We ran PET-MAD-S 1.6 (machine-learned potential) on SbSc3S4Te2 [Cm] (remark: without LO-TO splitting) and found that its ω_max(Γ) is 371 cm⁻¹.
When BiF3 (Fm-3m) at ambient pressure is measured, the volume is 12.09 Å³/atom (295 K, diffraction). When BiF3 (bismuth trifluoride) [P63/mmc] (at p = 7.5 GPa) is calculated with PET-OMAD-S (machine-learned potential), the average volume per atom is 12.1 Å³/atom.
We ran HSE06 hybrid DFT on ZrNbCu2Sn4 [Cmm2] (Cmm2 order) and found that its near-Fermi-level density of states (DOS, window half-width ≈ 0.4 eV) is 0.246 states/eV per atom.
We ran evGW0@r²SCAN on NaBaTiBiO6 [F-43m] (-0.5% biaxial strain in the (001) plane) and found that its calculated lowest direct bandgap is 2.889 eV.